monoclinic O5SnW (space group #6) by PBEsol → computed band-gap energy 0.53 eV
matlockite-type BaFI, uniaxial strain ε = -1.5% along [110] by r2SCAN → volume per atom 29.3 Å3/atom [experiment: unstrained BaFI (P4/nmm): volume 28.74 Å³/atom (diffraction)]
orthorhombic MgNi2O4 (space group #70), in the MgMn2O4 lattice by PBE → net magnetization 0.00 μ_B/atom
GeSc2Te4, sheet by PBE (remark: doubtful) → WF 4.83 eV
monoclinic GeN4Si2 (space group #11), under biaxial strain of +1.6% in the (001) plane, other dimensions fixed by HSE06@PBE → computed band-gap energy 4.63 eV
rhombohedral AlIn3O6 (space group #146), under biaxial strain of +1.6% in the (0001) plane by r2SCAN → direction-averaged hole mass mh (harmonic mean) 2.931 m_0
L12 MnNi3 (space group Pm-3m), +2% uniaxial strain along [111] by LDA (VWN) → N(E) within ~0.2 eV of EF 1.258 states/eV per atom, degree of spin polarisation around EF 9.55 %, largest atomic spin magnetic moment 3.041 μB [experiment: unstrained MnNi3 (Pm-3m): ordered moment 3.18 μB (for Mn, ordered alloy, average Mn moment)]
trigonal Co2GeNi2Si (space group #156), 2.5 GPa by PBEsol → lattice constant a 3.888 Å, c-axis lattice parameter 4.916 Å, theoretical density 8.671 g/cm³, mean nearest-neighbour distance 2.308 Å
Na2TaNbO6 (space group P4/mmm) by r2SCAN → computed band-gap energy 2.06 eV
NaLiBi2O6 (space group R3) by HSE06@PBE → computed band-gap energy 1.58 eV
trigonal AlBGaP3 (space group #156) by PET-MAD-S 1.6 (machine-learned potential) → G_VRH 64.00 GPa, Hill Young's modulus EH 157.4 GPa, elastic modulus C11 177.0 GPa, elastic modulus C12 54.96 GPa, elastic modulus C13 40.40 GPa, elastic modulus C33 255.5 GPa
tetragonal Br2CdHgI2 (space group #115), under biaxial strain of +3% in the (001) plane, other dimensions fixed by PBE+D3(BJ) → E_strained − E_unstrained 6.406 meV/atom, ⟨σ∥⟩ (tension positive) 0.944 GPa
trigonal CV2 (space group #164) by PET-OMat-S (machine-learned potential) → volume per atom 10.9 Å3/atom [experiment: CV2 (Pbcn): volume 10.99 Å³/atom (diffraction)]
cubic BiK3 (space group #225) by r2SCAN → formation enthalpy -0.50 eV atom⁻¹ [experiment: BiK3 (P63/mmc): formation enthalpy -226.5 kJ/mol]
clausthalite (PbSe) by RPBE → bulk modulus K 42 GPa [experiment: bulk modulus 54.1 GPa]
trigonal As2Ga3P (space group #156) by PBEsol → lattice constant a 3.950 Å, c-axis lattice parameter 9.681 Å, theoretical density 4.949 g/cm³, mean nearest-neighbour distance 2.401 Å
SiGe (space group Ama2), +1.6% uniaxial strain along [100] by GFN1-xTB (tight binding) (remark: without LO-TO splitting) → ω_max(Γ) 417 cm⁻¹ [experiment: Si0.5Ge0.5 (diamond-type random alloy, Fd-3m): highest zone-centre phonon 490 cm⁻¹ (film, 300 K, Raman scattering)]
CuAu-ordered GaInP2 (space group #115) by PET-OMAD-S (machine-learned potential) → formation enthalpy -0.28 eV atom⁻¹
SrRuO3 (space group Imma) by SevenNet-l3i5 (machine-learned potential) → energy relative to the C2/m phase -27.66 meV/atom
rhombohedral As2Ga4InSb3 (space group #160) by PBEsol → formation enthalpy -0.13 eV atom⁻¹
trigonal N2SiZn (space group #156) by PBE → direction-averaged hole mass mh (harmonic mean) 0.589 m_0, G_VRH 91.46 GPa, Hill Young's modulus EH 232.3 GPa, elastic modulus C11 300.8 GPa, elastic modulus C12 114.5 GPa
orthorhombic GeO4Ti (space group #65), under biaxial strain of -0.8% in the (001) plane by GLLB-SC → computed minimum direct band gap 3.075 eV
zinc-blende InP (space group F-43m), -3% uniaxial strain along [110], other dimensions held by HSE06 → computed band-gap energy 1.26 eV [experiment: unstrained InP (F-43m): band gap 1.35 eV (300 K)]
Hf2ZrTi2N5 (space group R3m) by r2SCAN → N(E) within ~0.2 eV of EF 0.326 states/eV per atom